{"compound": "BaPtAuBi2", "space_group": "P21/m", "system": "(100) surface, 10.0 Å film", "method": "r2SCAN meta-GGA", "density of states within about 0.2 eV of the Fermi energy [states/eV per atom]": 0.398}
{"compound": "ordered Sn₀.₃₁₂₅Ge₀.₃₇₅Si₀.₃₁₂₅", "space_group": "#1", "system": "As dopant on a Ge site (site 5 of 6), 1 out of 12", "method": "PET-MAD-S 1.6 (machine-learned potential)", "substitution energy E_sub [eV]": 0.28}
{"compound": "ordered Ge₀.₄₃₇₅Si₀.₅₆₂₅", "space_group": "#8", "system": "neutral Si vacancy (site 1 of 9), supercell of 48 atoms", "method": "DFT (PBEsol)", "calculated ε(lowest unoccupied) − ε(highest occupied) [eV]": 0.000}
{"compound": "Co₂AuCuSn₄", "space_group": "#164", "system": "(101̄0) surface, thickness t = 3.5 Å", "method": "HSE06 hybrid DFT", "calculated bandgap [eV]": 0.00}
{"compound": "PtPdTe₂Se₂", "space_group": "#7", "system": "I dopant on a Te site (next to 1 Pd, 2 Pt and 1 Se), 1 out of 8", "method": "DFT (PBEsol)", "cell length a [Å]": 6.378, "lattice parameter b [Å]": 6.365, "cell parameter along the c axis [Å]": 6.383, "average distance from the dopant site to its 4 nearest neighbors [Å]": 2.869, "change in average atomic volume [%]": 0.926}
{"compound": "tetragonal SrTiO3", "space_group": "I4/mcm", "measured": "band gap = 3.22 eV (perovskite, single crystal, 8 K, photoluminescence)", "method": "vdW-DF-cx", "calculated largest energy gap near the Fermi level [eV]": 1.895, "calculated ε(lowest unoccupied) − ε(highest occupied) [eV]": 1.895}
{"compound": "TaPtSe₂Te₂", "space_group": "#164", "system": "P dopant on a Se site, 1 out of 8", "method": "DFT-LDA", "remark": "doubtful: it includes the strain energy of another functional's geometry", "substitution energy E_sub [eV]": 0.23}
{"compound": "PdSnSe2", "system": "(11-20) film, about 8 Å thick (on the ordered crystal's own axes), with Ge for the outermost Sn", "method": "DFT (PBEsol)", "⟨d_NN⟩ [Å]": 2.542, "thickness d from the bottommost to the topmost atom [Å]": 5.507, "distance from a substituent to the closest unsubstituted atom of the slab [Å]": 2.576}
{"compound": "MgSc₃Zn", "system": "film, in (010) orientation,, t_film ≈ 10 Å, surface ∥ parent {001}_tet", "method": "r2SCAN meta-GGA", "electron work function [eV]": 3.28}
{"compound": "SrCa3Au4", "space_group": "P4/mmm", "system": "neutral H interstitial, 32-atom cell, from the pure elements", "method": "MS-B86bl", "remark": "doubtful: it includes the strain energy of another functional's geometry", "E_form [eV]": 0.02}
{"compound": "Sn₃O₄", "space_group": "#55", "system": "(100) surface, thickness t = 7.3 Å", "method": "DFT (PBEsol)", "E_vac − E_VBM [eV]": 5.43}
{"compound": "Cd₂HgS₂Te", "space_group": "#119", "method": "SevenNet-l3i5 (machine-learned potential)", "average volume per atom [A^3/atom]": 29.6}
{"compound": "Ti₂AlC MAX phase", "space_group": "#194", "system": "Ir dopant on an Al site, 1 out of 8", "method": "r2SCAN+D3(BJ)-ATM", "density of states within about 0.4 eV of the Fermi energy [states/eV per atom]": 0.493}
{"compound": "FeRh₂Se₄", "space_group": "#2", "system": "Al dopant on a Fe site, 1 out of 4", "method": "r2SCAN meta-GGA", "cell length a [Å]": 3.729, "lattice parameter b [Å]": 6.504, "cell parameter along the c axis [Å]": 6.626, "average distance from the dopant site to its 8 nearest neighbors [Å]": 2.628, "change in average atomic volume [%]": -0.231}
{"compound": "BiSbSeTe₂", "space_group": "#8", "system": "2D sheet, 1L", "method": "r2SCAN+D3(BJ)", "cleavage energy [J/m²]": 0.33}
{"compound": "SrAuGa₂Sn", "space_group": "#44", "system": "(100) surface, thickness t = 8.7 Å", "method": "DFT (PBEsol)", "electron work function [eV]": 3.89}